DFT results

Q: What does HISS give for rhombohedral ordered Cs0.5Rb0.5Br (R-3m, no. 166) (at 3 GPa)?
A: The calculated smallest direct gap is 6.386 eV.

Q: What does vdW-DF-cx give for rhombohedral ordered Mg0.8Zn0.2Se (R3m, no. 160) (in the unit cell of Mg4ZnS5)?
A: The calculated smallest direct gap is 2.430 eV.

Q: What does BEEF-vdW give for 1T-HfS2 (-4.5% [11-20] uniaxial strain, lateral dimensions fixed)?
A: The calculated smallest direct gap is 1.711 eV.

Task: estimate the DFT-LDA result for trigonal NaSnGaF6 (P3, no. 143) (in the unit cell of InSnGaF6).
Answer: calculated smallest direct gap 4.253 eV

Q: What does HSE06 hybrid DFT give for monoclinic AgTlSe2O8 (C2/m, no. 12)?
A: The calculated smallest direct gap is 1.787 eV.

Task: estimate the HISS+SOC result for trigonal Pb3S2Se (P-3m1, no. 164).
Answer: calculated smallest direct gap 0.272 eV

Q: What does r2SCAN+rVV10 give for orthorhombic LaScInN3 (Imm2, no. 44)?
A: The calculated smallest direct gap is 0.786 eV.

Q: What does HSE06 hybrid DFT give for trigonal Be3Zn5S5Se3 (P3m1, no. 156)?
A: The calculated smallest direct gap is 2.834 eV.

Experiment gives CuAlS2 (I-42d) at ambient pressure a band gap of 3.49 eV (300 K, optical).
Q: What does DFT-LDA give for chalcopyrite CuAlS2 (I-42d, no. 122) (at 2 GPa)?
A: The calculated smallest direct gap is 1.776 eV.

Task: estimate the DFT (PBEsol) result for trigonal ordered Mg0.5Cd0.5S0.5Se0.5 (P3m1, no. 156) (at 4 GPa).
Answer: calculated smallest direct gap 1.522 eV

Q: What does HSE06+D3 give for orthorhombic PSF3 (Pmn21, no. 31) (at 1.5 GPa)?
A: The calculated smallest direct gap is 6.197 eV.

Task: estimate the r2SCANh result for rhombohedral AlBP2 (R3m, no. 160).
Answer: calculated smallest direct gap 2.457 eV

Q: What does HSE06 hybrid DFT give for orthorhombic ordered Sn0.25Si0.75 (Pmmn, no. 59) (-1.5% isotropic strain within the (010) plane)?
A: The calculated smallest direct gap is 0.760 eV, the energy relative to the unstrained cell is 5.866 meV/atom and the mean in-plane stress, positive in tension is -2.720 GPa.

Q: What does r2SCANh give for rhombohedral ordered In0.4Al0.6As0.4Sb0.6 (R3m, no. 160)?
A: The calculated smallest direct gap is 1.079 eV.

Q: What does GW (G0W0 from r2SCAN) give for triclinic H2InCl5 (P1, no. 1) (in the unit cell of H2GaCl5)?
A: The calculated smallest direct gap is 6.461 eV.

When CoAs2 (P21/c) is measured, the band gap is 0.35 eV (thermal gap, approximate).
Q: What does B1WC give for clinosafflorite (CoAs2) (remark: doubtful)?
A: The calculated smallest direct gap is 0.893 eV.